Simulation summary

When CoNiGeSi (P21) ((001) in-plane biaxial strain of +2%, no out-of-plane cell relaxation) is calculated with GGA-PBE, the near-Fermi-level density of states (DOS, window half-width ≈ 0.2 eV) is 0.478 states/eV per atom.
When NaLaZr2O6 (Imm2) ([010], [001] shear strain component = +1.8%) is calculated with GGA-PBE, the E_strained − E_unstrained is 0.918 meV atom⁻¹ and the τ_shear is 1.177 GPa.
When a two-dimensional (2D) nanosheet of HfZrSn2Se8 (in-plane ε_xx = ε_yy = +3%) is calculated with rSCAN (remark: doubtful), the near-Fermi-level density of states (DOS, window half-width ≈ 0.2 eV) is 0.119 states/eV per atom.
We ran GW (G₀W₀@PBE) on ordered W0.5Mo0.5Se2 (P-6m2) ((0001) in-plane biaxial strain of +2.4%, no out-of-plane cell relaxation) and found that its calculated band-gap energy is 1.15 eV. Experiment gives W0.5Mo0.5Se2 (monolayer, P63/mmc) an optical gap of 1.63 eV (monolayer, 12 K, photoluminescence).
We ran PET-OMat-S (machine-learned potential) on WSiC2 (P63mc) (under biaxial strain of -3% in the (11-20) plane) and found that its volume is 11.3 Å^3/atom.
When NbWMo2 (Pm) (+3% biaxial strain in the (001) plane) is calculated with GGA-PBE, the longest center-to-vertex distance in the Nb coordination polyhedron is 2.873 angstrom and the strain perpendicular to the (001) plane is -2.524 %.
We ran EAM (force field) on ordered W0.75Mo0.25 (R-3m) (under biaxial strain of +2% in the (0001) plane) and found that its volume is 16.3 Å^3/atom.
When HfMoCN (P3m1) is calculated with PET-MAD-S 1.6 (machine-learned potential) (remark: without LO-TO splitting), the maximum zone-center phonon frequency (no LO-TO splitting) is 690 1/cm.